First-principles data

## HgMoIr2 (P4/mmm, No. 123)
r2SCAN meta-GGA results
computed energy gap: 0.0 eV

## SrSn2As2 (R-3m, No. 166), Sb-for-Sn substitution (Sb_Sn), site fraction 1/14
r2SCAN meta-GGA results
length of lattice vector a: 4.263 angstrom
lattice parameter c: 26.84 angstrom
average distance from the impurity site to the 3 nearest atoms: 2.779 angstrom
ΔV_atom/V_atom: 0.486 %

## LaYAgCu, film with its surfaces parallel to the (110) planes, thickness: approx. 8 Å
MS1 results
density of states N(E) averaged over approximately EF ± 0.2 eV: 0.823 states/eV per atom

## Mg2Pd2Ga3 (C2/m, No. 12), (0 0 1) surface plane, d_slab = 6.2 Å
r2SCAN+SOC results
computed energy gap: 0.0 eV

## ordered Cd0.75Zn0.25Se (P-43m, No. 215), neutral native Zn interstitial (Zn_i), 32-atom cell, chemical potentials of the pure elements
PET-OMAD-S (machine-learned potential) results
defect formation enthalpy ΔHf: 1.8 eV

## Zr3SSe5 (P3m1), neutral O interstitial, 36-atom cell
r2SCAN+D3(BJ) results
computed largest gap near EF: 0.294 eV
computed E_LUMO − E_HOMO: 0.294 eV

## AgSbH4F2 (I4/mmm, No. 139)
HSE06 hybrid DFT results
remark: doubtful: it includes the strain energy of another functional's geometry
ΔE_mix vs. Fm-3m AgSbF6 and Fm-3m AgSbH6: -6.155 meV per atom

## strontium hafnate (Cmcm, No. 63), Er-for-Sr substitution (Er_Sr) (8-fold site), site fraction 1/8
r2SCAN meta-GGA results
computed E_LUMO − E_HOMO: 0.000 eV

## ScRuRh2B (P4/mmm), neutral Ru vacancy, 30-atom cell
DFT (PBEsol) results
density of states N(E) averaged over approximately EF ± 0.4 eV: 0.689 states/eV per atom

## Sr6SeTe5 (C2/m)
DFT (PBEsol) results
atomic volume: 35 Å3/atom

## Co2NiPd5 (P2/m, No. 10)
mBEEF results
density of states N(E) averaged over approximately EF ± 0.4 eV: 0.838 states/eV per atom
spin polarisation of the electronic states near the Fermi level: -59.22 %
largest local magnetic moment (spin contribution): 2.085 μ_B

## ordered Sn0.5Ge6.5C (Cm, No. 8), As-for-Ge substitution (As_Ge) (site 1 of 13), site fraction 1/39
r2SCAN meta-GGA results
length of lattice vector a: 6.735 angstrom
b lattice parameter: 3.891 angstrom
lattice parameter c: 25.71 angstrom
average distance from the impurity site to the 4 nearest atoms: 2.475 angstrom
ΔV_atom/V_atom: 0.589 %

## WPt9Cu2 (P4/mmm, No. 123), Ni-for-Cu substitution (Ni_Cu), site fraction 1/8
mBEEF results
remark: doubtful: the run may have ended in a false, metastable or unconverged electronic or spin state
density of states N(E) averaged over approximately EF ± 0.4 eV: 0.935 states/eV per atom
spin polarisation of the electronic states near the Fermi level: -0.45 %
net spin magnetization integrated over the cell: 0.222 μ_B
largest local magnetic moment (spin contribution): 0.039 μ_B

## InGa4PAs4 (Imm2, No. 44), (0 1 0) surface plane, d_slab = 8.1 Å
PET-MAD-S 1.6 (machine-learned potential) results
specific surface energy: 0.7 J m⁻²

## Ni6InGaN (F-43m)
LAK results
remark: doubtful: it includes the strain energy of another functional's geometry
ΔE_mix vs. Fm-3m Ni6In2N and Fm-3m Ni6Ga2N: 17.88 meV per atom

## θ-Al2O3 (C2/m), P substituting for O (site 1 of 3), 1 in 36
DD-RSH-CAM results
remark: doubtful
computed largest gap near EF: 3.328 eV
measured: undoped Al2O3 (θ, C2/m): band gap 7.4 eV

## YAuCuSi2 (I-4m2, No. 119)
r2SCAN+SOC results
remark: doubtful: it includes the strain energy of another functional's geometry
ΔHf: -0.6 eV atom⁻¹

## B2 NiMn (Pm-3m, No. 221), In-for-Ni substitution (In_Ni), site fraction 1/16
r2SCAN+rVV10 results
remark: doubtful
net spin magnetization integrated over the cell: 76.17 μ_B

## Nb6Mo (C2/m), (100) surface, 5.1 Å film
HSE06 hybrid DFT results
remark: doubtful: it includes the strain energy of another functional's geometry
specific surface energy: 2.6 J m⁻²

## IrGeP (Pmn2_1, No. 31), neutral missing Ge atom (v_Ge), periodic cell with 24 atoms
r2SCAN+SOC results
computed largest gap near EF: 0.265 eV
computed E_LUMO − E_HOMO: 0.265 eV

## NbTeI3 (P2/c, No. 13)
r2SCAN+D3(BJ) results
average layer-to-layer distance: 7.476 angstrom

## Ca2RhIn8 (P4/mmm), neutral Rh-on-In antisite (site 3 of 3), 33-atom cell, from the pure elements
PET-OMat-S (machine-learned potential) results
defect formation enthalpy ΔHf: 0.7 eV

## Rb2P3 (Fmmm), neutral P vacancy (site 2 of 2), 30-atom cell
DFT-LDA results
computed largest gap near EF: 0.549 eV
computed E_LUMO − E_HOMO: 0.023 eV

## Mg2Si (Fm-3m), (311) surface, 11.4 Å film
r2SCAN meta-GGA results
computed energy gap: 0.2 eV
measured: bulk Mg2Si (Fm-3m): band gap 0.77 eV (extrapolated to 0 K)